DFT results

wurtzite aluminum nitride [P6_3mc, No. 186], -3.6% (10-10) biaxial strain by PBEsol+D3(BJ) → volume 9.9 Å³/atom [measured: unstrained AlN (P63mc): volume 10.43 Å³/atom (diffraction)]
rhombohedral BiTaNa2O6 [R3, No. 146] by PBEsol → E_f -1.91 eV per atom
orthorhombic PtRhRuV [Pmmm, No. 47] by PBEsol → volume 13.5 Å³/atom
Ge4SSeTe2 [R3m], at 4.5 GPa by PET-MAD-S 1.6 (machine-learned potential) → lowest ω_opt(Γ) (< 0 if imaginary) 59.28 1/cm
TiZrCu2 [P4mm], on the lattice of HfZrCu2 by PBEsol → computed Eg 0.00 eV
monoclinic NbTaBaO6 [Cm, No. 8] by r2SCAN → static k value 14.8
orthorhombic Al3GaN4 [Amm2, No. 38], [100] axis strained uniaxially by +2% by HSE06 → computed Eg 4.47 eV [measured: Al0.75Ga0.25N (alloy, wurtzite, P63mc): band gap 5.25 eV (film, 300 K, deep-UV photoluminescence)]
tetragonal AgLiBeGeS4 [I-4, No. 82] by PBEsol → E_f -0.68 eV per atom
monoclinic Ge3O4 [P2_1/c, No. 14], +1.5% strain along the [001] axis, no transverse cell relaxation by DD-RSH-CAM → computed minimum direct band gap 3.940 eV
trigonal Bi2STeCl2 [P3m1, No. 156] by r2SCAN+D3(BJ)-ATM → volume 30.8 Å³/atom
orthorhombic AlGaB2N4 [Amm2, No. 38], +0.8% (001) biaxial strain by HSE06 → computed minimum direct band gap 4.416 eV
rhombohedral Y2B [R-3m, No. 166] by rev-vdW-DF2 → lowest ω_opt(Γ) (< 0 if imaginary) 105.0 1/cm
NiRhF6 [R-3] by OFR2 → max. atomic spin moment ms 1.734 μB
hexagonal LaSH [P-6m2, No. 187] by LDA → lowest ω_opt(Γ) (< 0 if imaginary) 213.0 1/cm
monoclinic Au2BaSiSe2Te2 [C2, No. 5] by PET-OMat-S (machine-learned potential) → E_f -0.64 eV per atom
Ru2CuAl3 [P4/mmm] by SevenNet-l3i5 (machine-learned potential) → E_f -0.62 eV per atom
triclinic IrCdRbI2Br2Cl2 [P1, No. 1] by PBEsol → computed Eg 1.74 eV
orthorhombic Zn3HgSTe3 [Amm2, No. 38] by r2SCAN → volume 27.8 Å³/atom
rhombohedral NiBa3O4 [R-3c, No. 167], [11-20] axis strained uniaxially by +2.4% by HSEsol → max. atomic spin moment ms 1.482 μB, energy difference ΔE with respect to the unstrained lattice 3.239 meV/atom, axial stress under uniaxial loading (tensile positive) 2.320 GPa
orthorhombic antimony selenide, -2% (010) biaxial strain by sX-LDA → computed Eg 1.07 eV [measured: unstrained Sb2Se3 (orthorhombic, Pnma): band gap 1.2 eV (0 K, approximate)]
CuTlSe2 [I-42d] by PET-OMat-S (machine-learned potential) → lowest ω_opt(Γ) (< 0 if imaginary) 44.62 1/cm
Mg2Au4SeS7 [P1] by PET-OMat-S (machine-learned potential) → GH 25.54 GPa, Hill-averaged Young's modulus 66.62 GPa, Γ-point frequency of the computational cell's topmost phonon branch 355.9 1/cm, formation energy referenced to the I41/a phases of MgAu2Se4 and MgAu2S4 1.036 meV/atom, ν (Hill average) 0.304, vL (polycrystal) 3.682 km s⁻¹
rhombohedral AsCrF6 [R-3, No. 148] by r2SCAN+rVV10 → computed Eg 2.62 eV
ScHfZnIn [P4mm] by LDA → computed Eg 0.00 eV
tetragonal tristrontium aluminate (Sr3Al2O6) [I4/mmm, No. 139] by MACE-MPA-0 (machine-learned potential) → C44 69.64 GPa, ν (Hill average) 0.255, vL (polycrystal) 6.735 km s⁻¹, polycrystalline transverse sound velocity 3.861 km s⁻¹, elastic Debye temperature θD 539.7 K
hexagonal Cu2Mo [P6/mmm, No. 191] by r2SCAN → DOS within ~0.2 eV of EF 0.871 states/eV per atom, average band velocity magnitude at EF 3.001 10⁵ m/s, directionally averaged bare plasma frequency 5.503 eV, basal-plane Drude plasma energy ħω_p 4.456 eV, directionally averaged resistivity–mean free path product 7.849 10⁻¹⁶ Ω m², (ρλ)_ab 9.635 10⁻¹⁶ Ω m²
tetragonal Zn2CdSTe2 [I-4m2, No. 119], [001] axis strained uniaxially by -3% by Stillinger-Weber (force field) (remark: without LO-TO splitting) → highest optical phonon frequency at Γ 401 1/cm
tetragonal germanium dioxide, +1% (110) biaxial strain by r2SCAN → volume 9.5 Å³/atom [measured: unstrained GeO2 (P42/mnm): volume 9.23 Å³/atom (diffraction)]
orthorhombic calcium carbonate (CaCO3) [Imm2, No. 44] by HSE06 → volume 12.1 Å³/atom [measured: CaCO3 (R-3c): volume 12.24 Å³/atom (diffraction)]
orthorhombic AuTa4 [Fmmm, No. 69], -1% (010) biaxial strain by EAM (force field) (remark: doubtful: it relaxed to a cell whose proportions differ from the given one's by over 8%) → lowest ω_opt(Γ) (< 0 if imaginary) 27.91 1/cm
L12 AlCu3 by LAK → DOS within ~0.2 eV of EF 0.291 states/eV per atom, average band velocity magnitude at EF 10.92 10⁵ m/s
rhombohedral TaLi7O6 [R3, No. 146], -2.25% (11-20) biaxial strain by HSE06 → computed Eg 6.09 eV